DFT results

With r²SCAN, we obtain for rock-salt zirconium nitride (Fm-3m, cubic) (-0.8% biaxial strain parallel to (111)) a volume of 12.0 Å³/atom. As measured, unstrained ZrN (Fm-3m) has a volume of 11.99 Å³/atom (diffraction).
Calculations on orthorhombic CaGa₂S₂Se₂ (Cccm, orthorhombic) with r²SCAN yield a volume of 23.8 Å³/atom.
Calculations on orthorhombic MnAlF₅ (Immm, orthorhombic) with MACE-MPA-0 (machine-learned potential) yield a volume of 12.8 Å³/atom. Measurements on MnAlF5 (Cmcm) find a volume of 12.03 Å³/atom (diffraction).
Calculations on trigonal GeSi₅ (P3m1, trigonal) (-0.75% biaxial strain parallel to (0001)) with DFT-LDA yield a volume of 19.9 Å³/atom.
Calculations on orthorhombic Zr₃Ru (Immm, orthorhombic) with MS-PBEl yield a volume of 20.0 Å³/atom.
Calculations on triclinic Zn₄SeS₃F₄ (P1, triclinic) with GGA-PBEsol yield a volume of 20.2 Å³/atom.
With r2SCAN+D3(BJ)-ATM, we obtain for rhombohedral Hf₃TaN₃ (R3m, rhombohedral) a volume of 12.8 Å³/atom.
With GGA-PBEsol, we obtain for β-silver aluminate (-3.6% biaxial strain parallel to (001)) a volume of 12.1 Å³/atom. Experiment gives unstrained AgAlO2 (Pna21) a volume of 12.73 Å³/atom (diffraction).
Calculations on tetragonal PtCu₃Al₄ (P4/mmm, tetragonal) with SOGGA yield a volume of 13.3 Å³/atom.
Calculations on monoclinic Cs₂AcLaS₃O (Pm, monoclinic) with BLYP yield a volume of 34.0 Å³/atom.
Calculations on cubic magnesium telluride (Fm-3m, cubic) (at 0.5 gigapascals) with r²SCAN yield a volume of 26.0 Å³/atom. In the lab, MgTe (P63mc) at ambient pressure shows a volume of 33.00 Å³/atom (diffraction).
Calculations on Cd5SSe4 (R3m) with GGA-PBEsol yield a volume of 27.4 Å³/atom.
Calculations on Al5PAsSb3 (R3m) with PET-OMat-S (machine-learned potential) yield a volume of 26.9 Å³/atom.
Calculations on SrPdCuGe2 (I-4m2) with r²SCAN yield a volume of 19.2 Å³/atom.
With GGA-PBEsol, we obtain for MgInAlSeS3 (P1) a volume of 24.3 Å³/atom.
Calculations on tetragonal Hf₂MnIr (I4/mmm, tetragonal) with r²SCAN yield a volume of 16.5 Å³/atom.
With AM05, we obtain for rhombohedral Zr₂CO (R-3m, rhombohedral) a volume of 12.3 Å³/atom.
With PET-OMat-S (machine-learned potential), we obtain for cubic Fe₂CoGe (F-43m, cubic) a volume of 11.7 Å³/atom.
With r²SCAN, we obtain for rhombohedral B₄Al₃NP₆ (R3m, rhombohedral) a volume of 13.9 Å³/atom.
With r2SCAN+D4, we obtain for orthorhombic Ca₃SiO (Imma, orthorhombic) a volume of 20.6 Å³/atom. When Ca3SiO (Pnma) is measured, the volume is 20.98 Å³/atom (diffraction).
Calculations on monoclinic In₂GaP₂As (Cm, monoclinic) with r²SCAN yield a volume of 24.6 Å³/atom.
Calculations on Sc3InN4 (Pm-3m) (-3% uniaxial strain along [111]) with MACE-MPA-0+D3(BJ) (machine-learned potential) yield a volume of 11.3 Å³/atom.
Calculations on cubic Nb₆NiGa (Pm-3, cubic) with GGA-PBEsol yield a volume of 16.3 Å³/atom.
Calculations on cubic NaLuRuH₆ (F-43m, cubic) with PET-OMAD-S (machine-learned potential) yield a volume of 9.0 Å³/atom.
With vdW-DF2, we obtain for 1T-platinum diselenide ([11-20] axis strained uniaxially by +1.5%) a volume of 25.1 Å³/atom. As measured, unstrained PtSe2 (P-3m1) has a volume of 20.18 Å³/atom (diffraction).
Calculations on Zr4Al7B (P-6m2) with HSE yield a volume of 17.1 Å³/atom.
Calculations on tetragonal PtCuAg₂ (P4mm, tetragonal) with r2SCAN+SOC yield a volume of 15.2 Å³/atom.
With MS-B86bl, we obtain for CdSe (R3m) a volume of 29.5 Å³/atom. When CdSe (P63mc) is measured, the volume is 28.05 Å³/atom (diffraction).
Calculations on orthorhombic CaGaSi (Pmmm, orthorhombic) with r²SCAN yield a volume of 21.4 Å³/atom.
With r2SCAN+SOC, we obtain for tetragonal Ti₄RuPd (P4/mmm, tetragonal) a volume of 15.5 Å³/atom.
With r²SCAN, we obtain for monoclinic Cu₂ZnSiO₄ (C2/m, monoclinic) a volume of 10.3 Å³/atom.
Calculations on tetragonal Y₆Co₄NiPd (I4/mmm, tetragonal) ([100] axis strained uniaxially by +1.2%) with HSE yield a volume of 20.7 Å³/atom.